At the LDA level, the (110) face of MgPb (P4/mmm, #123) (15.7 Å thick) shows a γ_surf of 0.59 J/m^2.
According to SevenNet-0 (machine-learned potential), Co3NiPd4 (R-3m, #166) has a heat of formation of 0.09 eV per atom.
At the PBE level, the (0001) face of β-Sn3N4 (6.9 Å thick) shows a valence band maximum below the vacuum level of 5.81 eV. Experiment gives Sn3N4 (Fd-3m) an ionisation energy of 5.9 eV (film).
According to r2SCAN, Co(Ir) (site 1 of 2) in ordered Hf0.5Ti0.5IrSi2 (Pm, #6) (on 1 of 8 sublattice sites) has a D(E) averaged from about 0.4 eV below to about 0.4 eV above E_F of 0.488 states/eV per atom.
At the HSE06@PBE level, the (11-20) face of Al2CO (P-6m2, #187) (10.4 Å thick) shows a theoretical minimum direct band gap of 3.396 eV.
According to PBEsol, rutile VO2 (P42/mnm) has a magnetization M of 0.33 Bohr magnetons per atom.
According to r2SCAN, the (100) face of Co2ZrSi2 (I4/mmm, #139) (7.4 Å thick) has a D(E) averaged from about 0.2 eV below to about 0.2 eV above E_F of 0.900 states/eV per atom.
According to PW91, neutral V(C) in Ti4CN3 (P-3m1, #164) (32-atom host supercell, chemical potentials taken from the elemental phases) (remark: doubtful: it includes the strain energy of another functional's geometry) has a defect formation energy of 1.90 eV.
At the PBEsol level, SnGe3Se2Te2 (Cm) shows a theoretical minimum direct band gap of 0.354 eV.
According to PBEsol, ordered Ge0.4Si0.6 (C2/m, #12) has a heat of formation of 0.02 eV per atom.
According to PBE, the (100) face of NiCuAl (Imm2, #44) (5.5 Å thick) has a D(E) averaged from about 0.2 eV below to about 0.2 eV above E_F of 0.550 states/eV per atom.
At the PBEsol level, hexagonal MoP shows a heat of formation of -0.77 eV per atom.
At the r2SCAN level, a sheet of Hf2ZrS6 (C2/m) (2 layers) shows an electron affinity χ of 5.26 eV.
At the LDA level, Sb substituting for S in WMoS2Se2 (P-6m2) (1 in 8) shows a theoretical width of the largest electronic gap close to E_F of 0.507 eV and a theoretical gap between the highest occupied and lowest unoccupied levels of 0.000 eV. Experimentally, WMoS2Se2 (alloy, P63/mmc) has an optical gap of 1.74 eV (nanostructure, UV-Vis absorbance).
At the PET-OMAD-S (machine-learned potential) level, neutral V(Ga) (site 4 of 4) in ordered Ga0.8Al0.2As (Cm, #8) (30-atom host supercell, chemical potentials taken from the elemental phases) shows a defect formation energy of 3.19 eV.
At the PBE level, a (110) film of GaSb (thickness t ≈ 13 Å) shows an electron affinity χ of 4.08 eV.
According to PET-MAD-S 1.6 (machine-learned potential), the (110) surface of Zr2CN (P4/mmm) (6.9 Å film) has a γ_surf of 1.70 J/m^2.
At the PET-OMAD-S (machine-learned potential) level, the (010) surface of orthorhombic PtSi (Pnma) (5.4 Å film) shows a γ_surf of 1.67 J/m^2.
At the PBE level, neutral Al(In) in ordered In0.25Al0.75N (Pm, #6) (32-atom host supercell, chemical potentials taken from the elemental phases) shows a defect formation energy of -3.41 eV.
According to PBE, the (001) face of epsilon-FeSi-type NiSi (6.7 Å thick) has a work function φ of 4.73 eV. In experiments on NiSi (Pnma), the work function is 4.82 eV.
At the LDA level, neutral v(S) (site 3 of 3) in MoVS3Se (P3m1, #156) (24-atom host supercell, chemical potentials taken from the elemental phases) (remark: doubtful: it includes the strain energy of another functional's geometry) shows a defect formation energy of 3.59 eV.
At the MACE-MPA-0 (machine-learned potential) level, the (110) face of L10 FePd (7.7 Å thick) shows a γ_surf of 1.72 J/m^2.
At the PBEsol level, the (100) surface of B2Te5 (I4/m) (16.0 Å film) shows an electron affinity χ of 4.42 eV.
At the LAK level, N(O) (next to 2 Ca and 2 Hf) in CaHf2O5 (Cmcm, #63) (on 1 of 20 sublattice sites) shows a net spin magnetization integrated over the cell of 1 μ_B and a largest local magnetic moment (spin contribution) of 0.577 μ_B.
At the PET-OMat-S (machine-learned potential) level, the (100) surface of CsAuBr3 perovskite (I4/mmm) (15.9 Å film) shows a γ_surf of 0.06 J/m^2.
According to PBE, the (0001) face of hcp Sc (P63/mmc, #194) (20.6 Å thick) has a D(E) averaged from about 0.2 eV below to about 0.2 eV above E_F of 2.357 states/eV per atom.
According to r2SCAN, neutral Pt(i) in fluorite-type PtGa2 (24-atom simulation cell) has a maximum displacement of a host atom from its unrelaxed position of 0.092 Å.
At the LDA level, the (010) face of ZrAs2 (Pnma, #62) (7.3 Å thick) shows a work function φ of 4.62 eV.
According to LDA, ordered Ba0.75Sr0.25F2 (Pm-3m, #221) has a theoretical electronic band gap of 6.29 eV.
At the PBE level, the (001) face of Li2MnCoAs2 (P-4m2, #115) (12.5 Å thick) (remark: doubtful) shows a D(E) averaged from about 0.2 eV below to about 0.2 eV above E_F of 0.546 states/eV per atom, a spin polarisation of the electronic states near the Fermi level of -19.15 % and a largest local magnetic moment (spin contribution) of 2.272 μ_B.
At the LDA level, the (111) face of cubic Ag2O (8.2 Å thick) shows an electron affinity χ of 4.91 eV.
According to PBE, the (001) face of wolframite-type ScTaO4 (7.7 Å thick) has a γ_surf of 1.33 J/m^2.